DFT results

compound & symmetry & case & theory & result & expt. \\
\hline
Eu1 O6 Ta2 & P4/mmm, No. 123 & - & DFT (PBE) & atomic volume 14.0 Å³/atom & Eu1 O6 Ta2 (Pmmm): volume 13.02 Å³/atom (diffraction) \\
Bi1 Lu1 Ni1 & F-43m, No. 216 & same cell size and shape as LuNiSb & DFT (PBEsol) & ν (Hill average) 0.267; longitudinal sound velocity v_l (polycrystalline) 4.199 km s⁻¹; isotropic aggregate V_S 2.367 km s⁻¹; Debye temperature from elastic wave velocities 290.6 K & - \\
Al2 As2 Ga1 P1 & Cm, No. 8 & ε = +3.6% along [100], all other strain components zero & GFN1-xTB (tight binding) & strain energy per atom 10.15 meV/atom; uniaxial normal stress (compression negative) 3.939 GPa & - \\
Ge3 Si3 Ta1 W2 & Cm, No. 8 & - & PET-OMAD-S (machine-learned potential) & VRH shear modulus G 139.2 GPa; VRH Young's modulus 334.2 GPa & - \\
Ge1 Hf2 O8 Zr1 & Pmm2, No. 25 & same cell size and shape as Hf2ZrNbO8 & DFT (PBEsol) & nearest-neighbor distance averaged over all atoms 2.028 Å; mean Ge-site bond distance (CN = 4) 1.994 Å & - \\
Mo1 S4 Sn1 & - & 2D sheet, same cell size and shape as ZrSnS4 & DFT (PBEsol) & work function 5.79 eV & - \\
ordered Mg0.75Zn0.25O & Pm-3m, No. 221 & under biaxial strain of +0.8% in the (001) plane & HSE06@PBE & calculated minimum vertical band gap 4.765 eV & - \\
ZnSnO3 (zinc tin trioxide) & R32, No. 155 & - & DFT (PBEsol) & frequency of the lowest Γ-point optical mode (negative values denote imaginary frequencies) 95.06 cm⁻¹ & - \\
Rb2Ca2Cl5Br & Cmmm & - & DFT (PBEsol) & calculated energy band gap 4.63 eV & - \\
S5 Se2 Zn7 & I-4m2, No. 119 & - & PBE+D3 & atomic volume 20.9 Å³/atom & - \\
Ge1 In6 S1 & P-6m2, No. 187 & at 2 GPa & DFT-LDA & density of electronic states g(E) within roughly 0.2 eV on either side of the Fermi level 0.378 states/eV per atom & - \\
BaCaTiSnO6 & I-4 & - & r2SCAN+rVV10 & calculated minimum vertical band gap 3.458 eV & - \\